Within r2SCAN, URu2Si2 (space group I4/mmm, No. 139) (without spin polarization) is found to have a net spin moment of 0.0 μB/atom.
MnFeCl4 (space group P-421m, No. 113) was studied in r²SCAN+U, where its cell volume per atom equals 22 Å³ per atom.
Within r²SCAN+rVV10, Cd2GeSe4 (space group I-42m, No. 121) is found to have a cell volume per atom of 28 Å³ per atom.
CsCoO2 (space group I-42d, No. 122) was studied in r²SCAN linear response, where its width of the magnon spectrum calculated by linear response equals 142 meV, its Weiss temperature from linear-response exchange parameters equals -771 K, its spin-wave velocity (linear response) equals 50.0 km/s and its linear-response MFA antiferromagnetic transition temperature T_N equals 929 K.
Ni2MnNbO6 (space group P1, No. 1) was studied in r2SCAN, where its cell volume per atom equals 10 Å³ per atom.
Within r²SCAN+rVV10, RuReCl6 (space group R3, No. 146) is found to have a largest local moment of 1.72 μ_B, a magnetization of 0.00 T and an E(lowest non-FM order) − E(FM) of -2 meV per magnetic atom.
Within r2SCAN, Ti4Co7Si4 (space group P-43m, No. 215) is found to have a largest local moment of 1.22 μ_B, a magnetization of 0.33 T and an absolute spin polarisation at the Fermi level of 65 %.
TlVF3 (space group P63/mmc, No. 194) was studied in r²SCAN+rVV10, where its net spin moment equals 0.0 μB/atom.
Within r2SCAN, ordered Cs0.5Na1.5ThF6 (space group P-3, No. 147) is found to have a B0 of 44 GPa.
Experiment gives SnO (P4/nmm) a formation enthalpy of -280.7 kJ/mol (298 K). Within rev-vdW-DF2, SnO (space group P21/c, No. 14) is found to have an E_form of -1.4 eV/atom.
Sc3Fe2Si3 (space group Cmcm) was studied in PBE, where its crystallographic density Dx equals 4.36 g/cc, its cohesive energy per atom equals 5.24 eV/atom and its DOS at the Fermi level equals 0.48 per eV per atom.
Within r²SCAN+rVV10, SbBr2Cl (space group Pnma, No. 62) is found to have an E_form of -0.8 eV/atom.
KFeH3 (space group P63/mmc, No. 194) was studied in r2SCAN, where its crystallographic density Dx equals 2.49 g/cc, its signed distance to the hull of all other phases (positive above) equals 29 meV per atom, its cohesive energy per atom equals 2.61 eV/atom and its DOS at the Fermi level equals 0.31 per eV per atom.
BaSi3P2S4 (space group P21, No. 4) was studied in HSE06, where its calculated band gap equals 2.2 eV.
CsPd2AuSe4 (space group Cmmm, No. 65) was studied in HSEsol, where its calculated smallest direct band-gap energy Eg,dir equals 1.50 eV, its crystallographic density Dx equals 5.83 g/cc and its signed distance to the hull of all other phases (positive above) equals 27 meV per atom.
Within r²SCAN+rVV10, ThSbI (space group F-43m, No. 216) is found to have a crystallographic density Dx of 7.44 g/cc, a signed distance to the hull of all other phases (positive above) of 374 meV per atom and a cohesive energy per atom of 4.42 eV/atom.
Within HSE06, LaCuCdAs2 (space group P3m1) is found to have a calculated band gap of 0.6 eV.
In experiments on La2CoO4 (Cmce), the Néel temperature is 275 K (on a single crystal). Within r²SCAN linear response, Monte Carlo, orthorhombic La2CoO4 is found to have an AFM transition temperature T_N from linear-response Jij of 165 K.
Experiment gives RbF (B1, Fm-3m) a formation enthalpy of -557.7 kJ/mol, or -2.89 eV/atom (298.15 K). RbF (space group I41md, No. 109) was studied in r²SCAN+rVV10, where its E_form equals -2.9 eV/atom.
(H3O)Br·H2O (space group P1) was studied in optB86b-vdW, where its calculated band gap equals 3.9 eV.
TlCuAu2S2 (space group P-31m, No. 162) was studied in HSE06, where its calculated band gap equals 1.7 eV.
Within HSE06 with spin-orbit coupling, Cs3Ag3Bi2 (space group R-3m, No. 166) is found to have a minimum direct gap minus fundamental gap from HSE06 with spin-orbit coupling of 0.33 eV and a SOC-induced band gap narrowing (HSE06) of 0.24 eV.
In experiments on CoBe5 (phase not stated), the density is 3.446 g/cm³ (X-ray density). Within r2SCAN, CoBe5 (space group F-43m, No. 216) is found to have a crystallographic density Dx of 3.61 g/cc, a signed distance to the hull of all other phases (positive above) of 10 meV per atom, a cohesive energy per atom of 4.10 eV/atom and a DOS at the Fermi level of 0.42 per eV per atom.
When NbN (phase not stated) is measured, the formation enthalpy is -246.86 kJ/mol (298 K). Within r2SCAN, δ-NbN is found to have an E_form of -1.1 eV/atom.
Li2CuMnBr6 (space group P1) was studied in r²SCAN+U, where its E_form equals -1.2 eV/atom.
Within the RPA on formation and cohesion (on PBEsol's orbitals), NaLi5B2N4 (space group Cmmm) is found to have a formation energy E_f at the RPA level of -0.84 eV/atom and a RPA cohesive energy of 4.06 eV/atom.
Within r²SCAN+rVV10, AgHgOBr (space group P21/c, No. 14) is found to have a cell volume per atom of 21 Å³ per atom.
Within r2SCAN, ThCo2B6 (space group Immm, No. 71) is found to have a net spin moment of 0.1 μB/atom.
Li14Si3O13 (space group C2, No. 5) was studied in a learned potential, on a structure that the potential relaxed and DFT didn't, where its mean atomic volume of the structure optimised with a machine-learned potential and not with DFT equals 8.92 Å³ per atom, its ΔEf with both energy and relaxation from an ML potential instead of DFT equals -2.590 eV/atom and its MLIP energy above competing phases (MLIP-relaxed structure, no DFT relaxation) equals 33 meV per atom.
SrPa2O6 (space group Fddd, No. 70) was studied in r2SCAN, where its E_form equals -3.9 eV/atom.
Within PBE, NbIrB (space group Pnma, No. 62) is found to have an E_form of -0.6 eV/atom.
Eu2Pb (space group Pnma, No. 62) was studied in r2SCAN, where its E_form equals -0.7 eV/atom.